La7In in Fm-3m / PET-MAD-S 1.6 (machine-learned potential) / elastic constant C11: 23.89 GPa / elastic constant C12: 30.62 GPa / elastic constant C44: 14.03 GPa
orthorhombic AuBr3Cs4 in Cmmm / r2SCAN / energy of formation: -1.66 eV per atom
Ag2ZnSnS4 in I-4 / HSE06 / calculated smallest direct gap: 1.689 eV
hexagonal Al2PtTi6 in P-62m / PBEsol / density of states within about 0.2 eV of the Fermi level: 1.022 states/eV per atom / shear modulus (Hill average): 61.06 GPa / Young's modulus (Hill average): 158.8 GPa / elastic constant C11: 220.5 GPa / elastic constant C12: 115.8 GPa / elastic constant C13: 81.60 GPa
CBrN in Pmmn, at 6 GPa / HSE06+D3 / volume: 16.9 Å³ per atom
Ga4AlP4As in Imm2, +1.6% biaxial strain in the (010) plane, other dimensions held / r2SCAN / energy relative to the unstrained cell: 6.765 meV/atom / mean in-plane stress, positive in tension: 3.148 GPa
cubic InPd3 in Pm-3m / SevenNet-0 (machine-learned potential) / volume: 16.6 Å³ per atom
Ir5Si in Cmmm / optB88-vdW (remark: doubtful: it includes the strain energy of another functional's geometry) / energy of formation: 0.00 eV per atom
monoclinic Al5N2PSb2 in Cm / MACE-MPA-0 (machine-learned potential) (remark: doubtful: it relaxed to a cell whose proportions differ from the given one's by over 8%) / elastic Debye temperature: 365.8 K
Bi-IV / GAM / density of states within about 0.4 eV of the Fermi level: 0.616 states/eV per atom
monoclinic Mg2SSe4TeZn4 in Cm / r2SCAN / lowest optical phonon at the zone centre (negative if imaginary): 45.00 cm⁻¹
rhombohedral AlGa3O8Zn2 in R-3m / MACE-MPA-0 (machine-learned potential) / energy of formation: -2.14 eV per atom
rhombohedral MgSe2Zn in R3m / PBEsol / energy of formation: -0.92 eV per atom
trigonal Br6CaCsLa in P312 / r2SCAN / lowest optical phonon at the zone centre (negative if imaginary): 20.12 cm⁻¹ / mean electronic relative permittivity: 2.631 / long-wavelength refractive index (mean over directions): 1.622 / birefringence (extraordinary less ordinary index): -0.067
SrRuO3 in Imma / r2SCAN / density of states within about 0.2 eV of the Fermi level: 0.241 states/eV per atom / spin polarisation near the Fermi level: -99.06 % / largest spin moment on one atom: 1.252 μB [experimental value: SrRuO3 (Pnma): ordered moment 1.4 μB (for Ru, at a low temperature, by neutron diffraction, on a powder)]
cubic In2Mg6N in Fm-3m / PBEsol / volume: 19.1 Å³ per atom
orthorhombic Ag2InSb in Pmmm / SevenNet-l3i5 (machine-learned potential) (remark: without LO-TO splitting) / top optical phonon: 132 cm⁻¹
cubic HfPdRhSn in F-43m / PBEsol / density of states within about 0.2 eV of the Fermi level: 0.577 states/eV per atom / mean Fermi velocity: 3.991 10⁵ m/s / Drude plasma energy (mean over directions): 3.803 eV / resistivity times mean free path, ρλ (mean over directions): 14.35 10⁻¹⁶ Ω m²
V7Ge in Pm-3 / HSE06 / calculated band gap: 0.00 eV
MgPb2Sn2Te5 in Imm2 / PBEsol (remark: without LO-TO splitting) / top optical phonon: 184 cm⁻¹
orthorhombic MoNV in Imma / SevenNet-l3i5 (machine-learned potential) (remark: doubtful: it relaxed to a cell whose proportions differ from the given one's by over 8%) / volume: 11.6 Å³ per atom
orthorhombic AgAuNi4Pd2Sn4 in Immm / HSE12s / calculated band gap: 0.00 eV
tetragonal SSiZr in P4/nmm / PET-OMAD-S (machine-learned potential) / elastic constant C44: 78.31 GPa / Poisson's ratio (Hill average): 0.234 / longitudinal speed of sound in a polycrystal: 6.930 km/s / transverse speed of sound in a polycrystal: 4.081 km/s / elastic Debye temperature: 528.3 K
monoclinic Ge2HfO8Zr in Cm / HSE06 / lowest optical phonon at the zone centre (negative if imaginary): 92.35 cm⁻¹
cubic LiOsSiTa in F-43m / PBEsol / hole mass (harmonic mean over directions): 0.497 m_e / shear modulus (Hill average): 102.5 GPa / Young's modulus (Hill average): 265.9 GPa / elastic constant C11: 300.2 GPa / elastic constant C12: 177.0 GPa
trigonal Mo3Ta4W2 in P-3m1 / EAM (force field) / shear modulus (Hill average): 99.78 GPa / Young's modulus (Hill average): 261.8 GPa / elastic constant C11: 372.8 GPa / elastic constant C12: 168.4 GPa / elastic constant C13: 158.3 GPa / elastic constant C33: 375.0 GPa
cubic IrSn2 in Fm-3m / HSE06 / density of states within about 0.2 eV of the Fermi level: 0.353 states/eV per atom / mean Fermi velocity: 8.764 10⁵ m/s
triclinic Br5CaITh in P1 / rVV10 / calculated band gap: 3.10 eV
monoclinic O8Si3Sn in C2/m / B3LYP / calculated band gap: 5.80 eV
tetragonal C4Hf2TaV in I4/mmm / rMS-RPBEl (remark: doubtful: it includes the strain energy of another functional's geometry) / energy of formation: -0.69 eV per atom
triclinic BaCaGe4S10 in P1 / r2SCAN / mean electron mass: 0.45 electron masses
cubic O8SnZr3 in P-43m / r2SCAN / lattice constant a: 5.128 Å / density: 6.407 g/cm³ / mean distance to the nearest neighbour: 2.064 Å